Calculated properties

InAlPAs (P3m1), (11-20) surface, 6.2 Å film
functional: GGA-PBE
calculated direct band gap: 0.987 eV

rock-salt CaSe (Fm-3m), (001) surface, 5.9 Å film
functional: HSE06@PBE
calculated direct band gap: 3.659 eV
measured: bulk CaSe (Fm-3m): smallest direct gap 4.9 eV

1T-SnSe2 (P-3m1), sheet, 2 layers
functional: HSE06@PBE
calculated direct band gap: 1.531 eV
measured: bulk SnSe2 (CdI2 type, P-3m1): smallest direct gap 1.62 eV (single crystal, 300 K, forbidden direct transitions, optical absorption edge)

Rb₂PdC₂ (No. 164)
functional: LDA
calculated direct band gap: 1.483 eV
measured: smallest direct gap 2.77 eV (powder, diffuse reflectance)

WSTe (P-3m1), sheet, 3 layers
functional: PBE+D3(BJ)
calculated direct band gap: 1.532 eV

alpha-GeSe (No. 62), free-standing 2D crystal, 2L
functional: GGA-PBEsol
calculated direct band gap: 0.967 eV
measured: GeSe (Pnma): smallest direct gap 1.52 eV (nanostructure, 4 layers, diffuse reflectance)

GeSi₃ (No. 12)
functional: GLLB-SC
calculated direct band gap: 1.304 eV

Pb6S5Se (C2/m), (100) surface, 6.4 Å film
functional: LAK
calculated direct band gap: 0.674 eV

YSc₄N₅(001) slab (No. 87), film 9.1 angstroms in thickness
functional: GGA-PBEsol
remark: doubtful: the gap is so narrow that the bands may be crossed or inverted
calculated direct band gap: 0.047 eV

zinc-blende GaAs (F-43m), (110) surface, 6.1 Å film
functional: HSE06@PBE
calculated direct band gap: 1.547 eV
measured: bulk GaAs (zincblende, F-43m): band gap 1.42 eV (300 K, spectroscopic ellipsometry)

Ge₂STe(010) slab (No. 8), film 6.0 angstroms in thickness
functional: HSE03
remark: doubtful: the cells may differ in a second way, such as a distortion that only some of them made, so their differences needn't come from the stated change
calculated direct band gap: 0.940 eV

HfSiO₄(010) slab (No. 65), film 12.9 angstroms in thickness
functional: HSE06@PBE
calculated direct band gap: 3.565 eV

galena (PbS), (001) surface plane, film 14.8 angstroms in thickness
functional: HSE06@PBE
calculated direct band gap: 1.227 eV
measured: bulk PbS (rocksalt, Fm-3m): smallest direct gap 0.41 eV (300 K, direct)

HfSSe (No. 156), free-standing 2D crystal, 2L
functional: LDA
calculated direct band gap: 1.498 eV

Bi₄PO₄Cl (No. 12)
functional: HSE06@PBE
calculated direct band gap: 0.873 eV

SrMg₂Bi₂ (No. 164)
functional: HSE06@PBE
calculated direct band gap: 1.035 eV